Computed values

crystal & space group & case & method & remark & result & observed \\
\hline
rock-salt CdTe & Fm-3m & - & rev-vdW-DF2 & without LO-TO splitting & ω$_{max}$(Γ) 76 cm⁻¹ & CdTe (F-43m): highest zone-centre phonon = 141 cm⁻¹ (Raman scattering) \\
ZnF$_{2}$ & Fm$\bar{3}$m & at 2.5 GPa & PBE+D3 & doubtful: it includes the strain energy of another functional's geometry & H − H$_{rutile}$ 107.0 meV per atom & - \\